IrTe2Br (space group No. 160) was studied in r2SCAN shifted to the HSE06 gap with spin–orbit coupling, where its static index of refraction (electronic only) equals 3.34, its high-frequency dielectric constant equals 11.1, its index of refraction at 589 nm equals 4.24, its zero-frequency electronic birefringence Δn(0) equals 0.331, its birefringence (λ = 589 nm) equals 0.474 and its direct absorption edge (α = 1 μm⁻¹) equals 1.57 eV.
Within r2SCAN+rVV10 shifted to the HSE06 gap, Rb2CuHCl6 (space group No. 139) is found to have a static index of refraction (electronic only) of 2.09, a high-frequency dielectric constant of 4.36, an index of refraction at 589 nm of 3.00, a zero-frequency electronic birefringence Δn(0) of 0.422, a birefringence (λ = 589 nm) of 1.358 and a direct absorption edge (α = 1 μm⁻¹) of 1.93 eV.
Within r2SCAN+rVV10 shifted to the HSE06 gap, C6H16Cl2CuN8O2S2 (space group No. 14) is found to have a static index of refraction (electronic only) of 1.76, a high-frequency dielectric constant of 3.11, an index of refraction at 589 nm of 1.81, a zero-frequency electronic birefringence Δn(0) of 0.228, a birefringence (λ = 589 nm) of 0.251 and a direct absorption edge (α = 1 μm⁻¹) of 2.74 eV.
BiSbTeSe2 (space group No. 160) was studied in r2SCAN+rVV10 shifted to the HSE06 gap, where its static index of refraction (electronic only) equals 4.72, its high-frequency dielectric constant equals 22.2, its index of refraction at 589 nm equals 6.12, its zero-frequency electronic birefringence Δn(0) equals 0.370, its birefringence (λ = 589 nm) equals 0.953 and its direct absorption edge (α = 1 μm⁻¹) equals 0.92 eV. In experiments on BiSbTeSe2 (alloy, R-3m), the electronic permittivity is 35 (in the basal plane, infrared reflectance and interference fringes).
SnSb6Te10 (space group R-3m) was studied in r2SCAN+rVV10 shifted to the HSE06 gap, where its static index of refraction (electronic only) equals 6.40, its high-frequency dielectric constant equals 40.9, its index of refraction at 589 nm equals 4.74, its zero-frequency electronic birefringence Δn(0) equals 0.548, its birefringence (λ = 589 nm) equals 0.861 and its direct absorption edge (α = 1 μm⁻¹) equals 0.54 eV.
Within r2SCAN shifted to the HSE06 gap, Rb2Li2ThO4 (space group No. 12) is found to have a static index of refraction (electronic only) of 1.78, a high-frequency dielectric constant of 3.17, an index of refraction at 589 nm of 1.81, a zero-frequency electronic birefringence Δn(0) of 0.043, a birefringence (λ = 589 nm) of 0.046 and an Abbe's number of 42.
Within r2SCAN+rVV10 shifted to the HSE06 gap, BaWS4 (space group No. 14) is found to have a static index of refraction (electronic only) of 2.47, a high-frequency dielectric constant of 6.11, an index of refraction at 589 nm of 2.75, a zero-frequency electronic birefringence Δn(0) of 0.109, a birefringence (λ = 589 nm) of 0.208 and a direct absorption edge (α = 1 μm⁻¹) of 2.57 eV.
Within r2SCAN+U shifted to the HSE06 gap, monoclinic CsCoPO4 is found to have a static index of refraction (electronic only) of 1.63, a high-frequency dielectric constant of 2.65, an index of refraction at 589 nm of 1.65, a zero-frequency electronic birefringence Δn(0) of 0.004, a birefringence (λ = 589 nm) of 0.004 and an Abbe's number of 55.
Within r2SCAN+rVV10 shifted to the HSE06 gap, Na2PbPuSe4 (space group No. 10) is found to have a static index of refraction (electronic only) of 2.97, a high-frequency dielectric constant of 8.83, an index of refraction at 589 nm of 2.73, a zero-frequency electronic birefringence Δn(0) of 0.628, a birefringence (λ = 589 nm) of 0.221 and a direct absorption edge (α = 1 μm⁻¹) of 0.79 eV.
Within r2SCAN shifted to the HSE06 gap, TlGd2CuS4 (space group No. 63) is found to have a static index of refraction (electronic only) of 2.58, a high-frequency dielectric constant of 6.66, an index of refraction at 589 nm of 2.80, a zero-frequency electronic birefringence Δn(0) of 0.073, a birefringence (λ = 589 nm) of 0.090 and a direct absorption edge (α = 1 μm⁻¹) of 2.75 eV.
Within r2SCAN shifted to the HSE06 gap, MgTa2O6 (space group P321) is found to have a static index of refraction (electronic only) of 2.12, a high-frequency dielectric constant of 4.49, an index of refraction at 589 nm of 2.17, a zero-frequency electronic birefringence Δn(0) of 0.075, a birefringence (λ = 589 nm) of 0.088 and an Abbe's number of 31. Experimentally, MgTa2O6 (P42/mnm) has a refractive index of 2.18 (along c, direct focusing in a polarizing microscope).
Y5BiP6 (space group No. 12) was studied in r2SCAN shifted to the HSE06 gap, where its static index of refraction (electronic only) equals 3.70, its high-frequency dielectric constant equals 13.7, its index of refraction at 589 nm equals 4.52, its zero-frequency electronic birefringence Δn(0) equals 0.013, its birefringence (λ = 589 nm) equals 0.042 and its direct absorption edge (α = 1 μm⁻¹) equals 1.36 eV.
C36H38N4O2 (space group C2) was studied in r2SCAN+rVV10 shifted to the HSE06 gap, where its static index of refraction (electronic only) equals 1.80, its high-frequency dielectric constant equals 3.24, its index of refraction at 589 nm equals 1.87, its zero-frequency electronic birefringence Δn(0) equals 0.314, its birefringence (λ = 589 nm) equals 0.383 and its Abbe's number equals 13.
Tl3CrSe3 (space group No. 11) was studied in r2SCAN+rVV10 shifted to the HSE06 gap, where its static index of refraction (electronic only) equals 3.53, its high-frequency dielectric constant equals 12.4, its index of refraction at 589 nm equals 4.18, its zero-frequency electronic birefringence Δn(0) equals 0.114, its birefringence (λ = 589 nm) equals 0.357 and its direct absorption edge (α = 1 μm⁻¹) equals 1.26 eV.
LaIn(AsO4)2 (space group No. 82) was studied in r2SCAN shifted to the HSE06 gap, where its static index of refraction (electronic only) equals 1.94, its high-frequency dielectric constant equals 3.76, its index of refraction at 589 nm equals 1.97, its zero-frequency electronic birefringence Δn(0) equals 0.026, its birefringence (λ = 589 nm) equals 0.026 and its Abbe's number equals 36.
Within r2SCAN shifted to the HSE06 gap, Rb2NpZrO6 (space group Fm-3m) is found to have a static index of refraction (electronic only) of 2.12, a high-frequency dielectric constant of 4.50, an index of refraction at 589 nm of 2.20, an Abbe's number of 19, a direct absorption edge (α = 1 μm⁻¹) of 4.06 eV and a theoretical onset–gap separation (E_onset − E_gap) of 0.48 eV.
Ca4GeS5 (space group I4) was studied in r2SCAN shifted to the HSE06 gap, where its static index of refraction (electronic only) equals 2.39, its high-frequency dielectric constant equals 5.73, its index of refraction at 589 nm equals 2.55, its zero-frequency electronic birefringence Δn(0) equals 0.004, its birefringence (λ = 589 nm) equals 0.025 and its Abbe's number equals 11.
Within r2SCAN+U shifted to the HSE06 gap, LiMnPO4 (space group No. 63) is found to have a static index of refraction (electronic only) of 1.69, a high-frequency dielectric constant of 2.87, an index of refraction at 589 nm of 1.71, a zero-frequency electronic birefringence Δn(0) of 0.012, a birefringence (λ = 589 nm) of 0.012 and an Abbe's number of 65. As measured, LiMnPO4 (lithiophilite, Pnma) has a size of the birefringence of 0.014 (at 589 nm, approximate maximum birefringence). As measured, LiMnPO4 (lithiophilite, olivine type, Pnma) has a refractive index of 1.673 (at 589 nm, middle principal value, natural mineral).
C17H14N4S (space group No. 4) was studied in r2SCAN+rVV10 shifted to the HSE06 gap, where its static index of refraction (electronic only) equals 1.95, its high-frequency dielectric constant equals 3.82, its index of refraction at 589 nm equals 2.09, its zero-frequency electronic birefringence Δn(0) equals 0.246, its birefringence (λ = 589 nm) equals 0.364 and its Abbe's number equals 7.1.
Sn3B3O7F (space group No. 33) was studied in r2SCAN shifted to the HSE06 gap, where its static index of refraction (electronic only) equals 1.83, its high-frequency dielectric constant equals 3.36, its index of refraction at 589 nm equals 1.89, its zero-frequency electronic birefringence Δn(0) equals 0.045, its birefringence (λ = 589 nm) equals 0.049 and its Abbe's number equals 21.
Within r2SCAN shifted to the HSE06 gap, Ba5Mo2N7 (space group No. 2) is found to have a static index of refraction (electronic only) of 2.47, a high-frequency dielectric constant of 6.09, an index of refraction at 589 nm of 2.66, a zero-frequency electronic birefringence Δn(0) of 0.123, a birefringence (λ = 589 nm) of 0.327 and a direct absorption edge (α = 1 μm⁻¹) of 1.81 eV.
Within r2SCAN shifted to the HSE06 gap, BaSrSi (space group No. 62) is found to have a static index of refraction (electronic only) of 3.75, a high-frequency dielectric constant of 14.1, an index of refraction at 589 nm of 3.90, a zero-frequency electronic birefringence Δn(0) of 0.165, a birefringence (λ = 589 nm) of 0.252 and a direct absorption edge (α = 1 μm⁻¹) of 0.91 eV.
CsMgMoCl6 (space group No. 149) was studied in r2SCAN+U+rVV10 shifted to the HSE06 gap, where its static index of refraction (electronic only) equals 1.72, its high-frequency dielectric constant equals 2.97, its index of refraction at 589 nm equals 1.76, its zero-frequency electronic birefringence Δn(0) equals 0.007, its birefringence (λ = 589 nm) equals 0.010 and its Abbe's number equals 30.
Within r2SCAN+U shifted to the HSE06 gap, Ca3Ti5O12 (space group No. 15) is found to have a static index of refraction (electronic only) of 2.04, a high-frequency dielectric constant of 4.17, an index of refraction at 589 nm of 2.15, a zero-frequency electronic birefringence Δn(0) of 0.029, a birefringence (λ = 589 nm) of 0.042 and a direct absorption edge (α = 1 μm⁻¹) of 2.41 eV.